Computed values

- Bi2LaNi (space group P4/nmm, #129): DFT (PBEsol) (remark: without LO-TO splitting) highest optical phonon frequency at Γ 162 cm^-1
- Au2CuInSb2 (space group P-4m2, #115), at the lattice parameters of AgAu2InSb2: r2SCAN meta-GGA DOS within ~0.2 eV of E_F 0.328 states/eV per atom, direction-averaged Drude plasma frequency 4.386 eV, unscreened plasma energy in the basal plane 4.300 eV, Drude plasma energy ħω_p along the c axis 4.553 eV, direction-averaged ρλ 20.40 10⁻¹⁶ Ω m², ρλ perpendicular to the c-axis 20.85 10⁻¹⁶ Ω m²
- AlCo2Ga (space group P4/mmm, #123): r²SCAN+rVV10 DOS within ~0.2 eV of E_F 0.496 states/eV per atom, Fermi-surface average of v_F 2.497 10⁵ m/s
- ScW2B4 (space group Immm): DFT (PBEsol) lowest zone-centre optic mode frequency (negative when imaginary) 156.4 cm^-1, electron-phonon coupling strength λ 0.368, electron mean free path at 300 K 11.11 nm
- Mn3NNi (space group P-4m2, #115): DFT (PBEsol) DOS within ~0.4 eV of E_F 0.941 states/eV per atom, Voigt–Reuss–Hill shear modulus 97.28 GPa, E_Hill 245.2 GPa, elastic stiffness constant C11 371.3 GPa, elastic stiffness constant C12 53.93 GPa, elastic stiffness constant C13 85.56 GPa
- HfZrS2Se2 (space group Cm), +2% uniaxial strain along [010]: PET-MAD-S 1.6+D3(BJ) (machine-learned potential) lowest zone-centre optic mode frequency (negative when imaginary) 61.36 cm^-1
- As3Ga4N (space group Cm, #8): DFT (PBEsol) DOS within ~0.4 eV of E_F 0.077 states/eV per atom
- CaLi2Na2P2 (space group R-3m, #166), uniaxial strain ε = -1.6% along [1-100]: r2SCAN meta-GGA calculated direct band gap 1.799 eV
- LiNbO3-type MgO3Ti (space group R3c, #161): r2SCAN meta-GGA average volume per atom 10.2 Å³ per atom; vs measured: MgO3Ti (R-3): volume = 10.25 Å³/atom (diffraction)
- AuNbTi (space group P4/nmm, #129), 8 GPa: r²SCAN+SOC average volume per atom 16.4 Å³ per atom
- Cu3GaSc2 (space group R-3m, #166): HSE06 hybrid DFT calculated electronic band gap 0.00 eV
- Na7LiS4 (space group Pm): MACE-MPA-0+D3(BJ) (machine-learned potential) average volume per atom 19.4 Å³ per atom
- Cd2HgMg2Te5 (space group R3m, #160): HLE17 orientationally averaged effective hole mass (harmonic average) 0.306 m_e
- Bi2O7Sc2Sr (space group R32, #155): r2SCAN meta-GGA unit-cell parameter a 5.737 angstrom, lattice parameter c 23.66 angstrom, density 5.225 g/cm^3, average nearest-neighbor distance 2.039 angstrom
- A-La2O3, shear strain of +5.4% between the [1-100] and [0001] directions: HSE06+BSE (remark: doubtful) E_b^exc of the direct-exciton ground state 0.494 eV, energy of the first bright exciton 4.905 eV, n(589 nm) with excitonic effects 2.206; vs measured: unstrained La2O3 (P-3m1): refractive index = 2.03 (at 589 nm, only one index listed)
- AgGa4LaMg (space group P4/mmm, #123): HSE06 hybrid DFT calculated electronic band gap 0.00 eV
- Ba2CaSr (space group Imm2, #44): DFT-LDA DOS within ~0.4 eV of E_F 1.419 states/eV per atom
- Cl2O4Sr (space group Ccce, #68): vdW-DF-cx (remark: doubtful: it relaxed to a cell whose proportions differ from the given one's by over 8%) lowest zone-centre optic mode frequency (negative when imaginary) 84.50 cm^-1
- B2CuHf2 (space group Cmmm, #65): HSE06 hybrid DFT DOS within ~0.2 eV of E_F 0.297 states/eV per atom
- RuCu2Ag (space group F-43m): HSEsol average volume per atom 13.9 Å³ per atom
- AsCuLi2S4 (space group I-42m, #121): SCAN+rVV10 orientationally averaged effective hole mass (harmonic average) 1.036 m_e
- infinite-layer CuO2Sr (space group P4/mmm, #123), uniaxial strain ε = +3.6% along [110]: MGGAC DOS within ~0.2 eV of E_F 0.185 states/eV per atom, Fermi-surface average of v_F 6.560 10⁵ m/s
- Bi2STe2 (space group C2/m, #12): SevenNet-0+D3(BJ) (machine-learned potential) maximum phonon frequency at Γ (simulation cell) 168.4 cm^-1
- Ba2Bi2O2S3 (space group C2/m, #12): MACE-MPA-0 (machine-learned potential) lowest zone-centre optic mode frequency (negative when imaginary) 19.97 cm^-1